DFT results

r2SCAN meta-GGA run on InZr2TaO8 in P-1, triclinic finished: calculated minimum direct band gap = 3.59 eV
HSE06 hybrid DFT run on CaSn2O5 in Cmcm, orthorhombic finished: calculated minimum direct band gap = 3.36 eV, ρ = 5.23 g/cm³, energy above the convex hull of competing phases = 80 meV per atom
r2SCAN+rVV10 run on SrPtH4 in Immm finished: calculated minimum direct band gap = 2.28 eV
HSE06 hybrid DFT run on MgIn2SiP4 in I-42m, tetragonal finished: calculated minimum direct band gap = 2.44 eV, calculated electronic band gap Eg with SOC included = 2.36 eV
HSE06 hybrid DFT run on LaP3N6 in Pbca, orthorhombic finished: calculated minimum direct band gap = 4.69 eV
HSE06 hybrid DFT run on Si5C2N4 in Cmc21, orthorhombic finished: calculated minimum direct band gap = 3.34 eV, ρ = 3.17 g/cm³, energy above the convex hull of competing phases = 97 meV per atom
r2SCANh run on GaS in R-3m, rhombohedral finished: calculated minimum direct band gap = 2.78 eV, ρ = 3.73 g/cm³, energy above the convex hull of competing phases = 5 meV per atom; vs experiment: GaS (3-layer polytype, R-3m): band gap 2.55 eV (film, room-temperature photoluminescence); GaS (hexagonal, P63/mmc): density 3.8 g/cm³ (298 K)
HSE06 hybrid DFT run on BeGaBO4 in R-3, rhombohedral finished: calculated minimum direct band gap = 6.28 eV
HSE06 hybrid DFT run on 4H-Ge finished: calculated minimum direct band gap = 0.55 eV, calculated electronic band gap Eg with SOC included = 0.45 eV
HSE06 hybrid DFT run on Zn4SeS3 in P-43m, cubic finished: calculated minimum direct band gap = 2.95 eV, calculated electronic band gap Eg with SOC included = 2.89 eV, ρ = 4.37 g/cm³, energy above the convex hull of competing phases = 8 meV per atom
HSE06 hybrid DFT run on Tl6TeO12 in R-3, rhombohedral finished: calculated minimum direct band gap = 0.81 eV, calculated electronic band gap Eg with SOC included = 0.81 eV
r2SCANh run on CdGa4ON4 in R3m, rhombohedral finished: calculated minimum direct band gap = 1.41 eV, ρ = 6.50 g/cm³, energy above the convex hull of competing phases = 48 meV per atom
HSE06 hybrid DFT run on Sr2Te7O16 in P3, trigonal finished: calculated minimum direct band gap = 4.54 eV, calculated electronic band gap Eg with SOC included = 4.41 eV, ρ = 4.69 g/cm³, energy above the convex hull of competing phases = 164 meV per atom
HSE06 hybrid DFT run on Ag2HgGeS4 in I-42m, tetragonal finished: calculated minimum direct band gap = 1.23 eV
HSE06 hybrid DFT run on Co3IrO6 in R3 finished: calculated minimum direct band gap = 2.05 eV
r2SCAN+rVV10 run on AlTeF in Pbca, orthorhombic finished: calculated minimum direct band gap = 3.54 eV
HSE06 hybrid DFT run on RhAlSi6 in R-3 finished: calculated minimum direct band gap = 1.02 eV
HSE06 hybrid DFT run on K2CuVSe2S2 in P-1 finished: calculated minimum direct band gap = 2.13 eV
HSE06 hybrid DFT run on Tl2MgGeSe4 in C2/c, monoclinic finished: calculated minimum direct band gap = 1.39 eV, calculated electronic band gap Eg with SOC included = 1.31 eV
HSE06 hybrid DFT run on NH4PbF3 in R3c, rhombohedral finished: calculated minimum direct band gap = 5.74 eV
HSE06 hybrid DFT run on Li4RuH6 in R-3c, rhombohedral finished: calculated minimum direct band gap = 3.88 eV, calculated electronic band gap Eg with SOC included = 3.78 eV
r2SCAN meta-GGA run on BeGeB2P4 in I-4, tetragonal finished: calculated minimum direct band gap = 1.31 eV
HSE06 hybrid DFT run on PdPtSe2 in Pmmm finished: calculated minimum direct band gap = 0.80 eV
HSE06 hybrid DFT run on TlNbS3 in P21/c finished: calculated minimum direct band gap = 0.96 eV
HSE06 hybrid DFT run on Ga2Te5 in I4/m, tetragonal finished: calculated minimum direct band gap = 1.55 eV; vs experiment: Ga2Te5 (I4/m): smallest direct gap 1.36 eV (film, optical absorption corrected for scattering)
HSE06 hybrid DFT run on gamma-Li2BeSiO4 finished: calculated minimum direct band gap = 7.69 eV
HSE06 hybrid DFT run on AuInSiTe4 in C2, monoclinic finished: calculated minimum direct band gap = 1.16 eV
HSE06 hybrid DFT run on MgThSe3 in Cmcm, orthorhombic finished: calculated minimum direct band gap = 1.87 eV, calculated electronic band gap Eg with SOC included = 1.43 eV
HSE06 hybrid DFT run on HgIn2O4 in Fd-3m, cubic finished: calculated minimum direct band gap = 1.73 eV
HSE06 hybrid DFT run on PbZnO2 in Cmcm, orthorhombic finished: calculated minimum direct band gap = 3.50 eV, ρ = 7.54 g/cm³, energy above the convex hull of competing phases = 74 meV per atom
HSE06 hybrid DFT run on half-Heusler ZrCoBi finished: calculated minimum direct band gap = 2.27 eV
HSE06 hybrid DFT run on Mg3Bi2 in I-42d, tetragonal finished: calculated minimum direct band gap = 0.93 eV